{"formula": "tetragonal RuCuIn", "sg": "P4/nmm, No. 129", "xc": "DFT (PBEsol)", "lowest optical phonon at the zone centre (negative if imaginary) [cm⁻¹]": 69.41}
{"formula": "B11 TiAg", "sg": "P4/nmm", "case": "+1.2% shear strain between [100] and [001]", "xc": "hybrid DFT (HSE06)", "calculated band gap [eV]": 0.00}
{"formula": "LiLa2NbO6", "sg": "P21/c", "case": "+1.5% shear strain between [001] and [010]", "xc": "hybrid DFT (HSE06)", "mean distance to the nearest neighbour [Å]": 2.076, "shortest distance from Li to its first shell of neighbours [Å]": 2.150, "longest distance from Li to its first shell of neighbours [Å]": 2.224}
{"formula": "monoclinic Sn2HfSiS2Se6", "sg": "Cm, No. 8", "xc": "r²SCAN+D3(BJ)", "mean distance from Hf to its 6 nearest neighbours [Å]": 2.672, "mean distance from Si to its 6 nearest neighbours [Å]": 2.616}
{"formula": "Ga3AsSb2", "sg": "Pmm2", "xc": "DFT (r2SCAN)", "lattice constant a [Å]": 4.234, "lattice constant b [Å]": 12.70, "lattice constant c [Å]": 5.961, "density [g/cm³]": 5.466, "mean distance to the nearest neighbour [Å]": 2.548}
{"formula": "tetragonal AgCdSn", "sg": "I4mm, No. 107", "xc": "DFT (PBEsol)", "volume [Å³/atom]": 21.2}
{"formula": "C15 NbCr2", "sg": "Fd-3m", "case": "+1.5% biaxial strain in the (001) plane", "xc": "hybrid DFT (HSE06)", "volume [Å³/atom]": 13.5, "experiment": "unstrained NbCr2 (Fd-3m): volume 14.13 Å³/atom (diffraction)"}
{"formula": "B2 LuPd", "xc": "PET-OMAD-S (machine-learned potential)", "remark": "without LO-TO splitting", "top optical phonon [cm-1]": 107}